{"formula": "orthorhombic Ba-Bi compound BaBi2", "sg": "Cmcm", "xc": "DFT-r2SCAN", "formation energy [eV per atom]": -0.76}
{"formula": "monoclinic C10H18", "sg": "P21/c", "case": "at 2 GPa", "xc": "PET-OMAD-S+D3(BJ) (machine-learned potential)", "V/N [Å³ per atom]": 6.2, "lab value": "C10H18 (P21/c) at ambient pressure: volume 8.67 Å³/atom (150 K, diffraction)"}